{"formula": "C₂₂H₈NiO₆S₁₂", "sg": "P2₁/c", "case": "under an applied pressure of 1.5 GPa", "xc": "MGGAC", "calculated minimum direct energy gap [eV]": 0.621}
{"formula": "HfTi₃O₈", "sg": "Cm", "case": "-1% isotropic strain within the (001) plane", "xc": "DFT-r2SCAN", "calculated minimum direct energy gap [eV]": 3.041}
{"formula": "LaCoO₃", "sg": "Imma", "xc": "DFT-HSE06", "remark": "doubtful", "calculated minimum direct energy gap [eV]": 2.632, "experiment": "LaCoO3 (rhombohedral distorted perovskite, R-3c): band gap 0.6 eV"}
{"formula": "C₂HCl₅", "sg": "Pnma", "case": "under an applied pressure of 1.5 GPa", "xc": "HSE06+D3(BJ)", "calculated minimum direct energy gap [eV]": 5.946, "direction-averaged hole mass m_h (harmonic mean) [m_e]": 2.605}
{"formula": "C₂₈H₁₈N₆", "sg": "P1̄", "xc": "DFT (LDA)", "calculated minimum direct energy gap [eV]": 0.217}
{"formula": "BeCdSnPbP₄", "sg": "I4̄", "xc": "DFT-r2SCAN", "calculated minimum direct energy gap [eV]": 0.367}
{"formula": "MgAg₂SnSe₄", "sg": "I4̄", "xc": "DFT-HSE06", "calculated minimum direct energy gap [eV]": 1.351, "direction-averaged hole mass m_h (harmonic mean) [m_e]": 0.369}
{"formula": "GeAs₂Te₄", "sg": "R3̄m", "case": "+0.5% isotropic strain within the (0001) plane", "xc": "DFT-HSE06", "calculated minimum direct energy gap [eV]": 0.495}
{"formula": "IrSBr", "sg": "Pmmn", "xc": "r²SCAN-L", "calculated minimum direct energy gap [eV]": 0.223}
{"formula": "CdHg3Zn3Te7", "sg": "R3m", "case": "-2.4% biaxial strain in the (0001) plane", "xc": "DFT-HSE06", "calculated minimum direct energy gap [eV]": 0.720}
{"formula": "KTlCdSnSe₄", "sg": "I222", "case": "in the unit cell of KTlCdSnTe₄", "xc": "DFT (LDA)", "calculated minimum direct energy gap [eV]": 1.811}
{"formula": "BaPbHgO2Cl2", "sg": "Cm", "xc": "DFT-HSE06", "calculated minimum direct energy gap [eV]": 4.242, "Hill shear modulus [GPa]": 13.25, "isotropic Young's modulus in the Voigt–Reuss–Hill (VRH) scheme [GPa]": 34.78, "Poisson's ratio (Hill)": 0.312, "isotropic aggregate V_P [km s⁻¹]": 2.753, "polycrystalline transverse sound velocity [km s⁻¹]": 1.438}
{"formula": "C₄H₆N₂Te₂Ge", "sg": "Pmmn", "xc": "DD-r²SCANH", "calculated minimum direct energy gap [eV]": 5.278}
{"formula": "Tl₂GaAl₂N₅", "sg": "I4̄m2", "case": "in the unit cell of In₂GaAl₂N₅", "xc": "DFT-HSE06", "calculated minimum direct energy gap [eV]": 0.874}
{"formula": "Cd2Zn2SSe3", "sg": "R3m", "xc": "DFT-r2SCAN", "calculated minimum direct energy gap [eV]": 1.088}
{"formula": "Sn2SSe3", "sg": "P-1", "xc": "HSE06+D3(BJ)", "calculated minimum direct energy gap [eV]": 1.224}